Calculated properties

rhombohedral Al2 C1 S1 (R3m) was studied in SevenNet-l3i5+D3(BJ) (machine-learned potential) (remark: without LO-TO splitting), where its highest phonon wavenumber at q = 0 (without LO–TO splitting) equals 731 1/cm.

Co3PdSi8 (C2/m) was studied in PET-OMat-S (machine-learned potential) (remark: without LO-TO splitting), where its highest phonon wavenumber at q = 0 (without LO–TO splitting) equals 390 1/cm.

tetragonal Ni1 Si2 W1 (P4/mmm) was studied in MACE-MPA-0 (machine-learned potential) (remark: without LO-TO splitting), where its highest phonon wavenumber at q = 0 (without LO–TO splitting) equals 301 1/cm.

α-Ti (P63/mmc) (-0.5% biaxial strain in the (0001) plane) was studied in PBE (remark: without LO-TO splitting), where its highest phonon wavenumber at q = 0 (without LO–TO splitting) equals 180 1/cm.

Within PET-OMat-S (machine-learned potential), orthorhombic Cu1 Mg1 Se2 (Pmn21) (remark: without LO-TO splitting) is found to have a highest phonon wavenumber at q = 0 (without LO–TO splitting) of 276 1/cm.

trigonal ordered In0.5Ga0.5As (P3m1) was studied in GFN1-xTB (tight binding) (remark: without LO-TO splitting), where its highest phonon wavenumber at q = 0 (without LO–TO splitting) equals 254 1/cm.

Within PET-MAD-S 1.6 (machine-learned potential), stannite Cu2ZnSnSe4 (+1.5% equibiaxial strain in (100)) (remark: without LO-TO splitting) is found to have a highest phonon wavenumber at q = 0 (without LO–TO splitting) of 213 1/cm. When unstrained Cu2ZnSnSe4 (I-4) is measured, the highest zone-centre phonon is 236 cm⁻¹ (powder, Raman).

Within PET-MAD-S 1.6 (machine-learned potential), rhombohedral ordered PbSe0.5Te0.5 (R-3m) (remark: without LO-TO splitting) is found to have a highest phonon wavenumber at q = 0 (without LO–TO splitting) of 120 1/cm.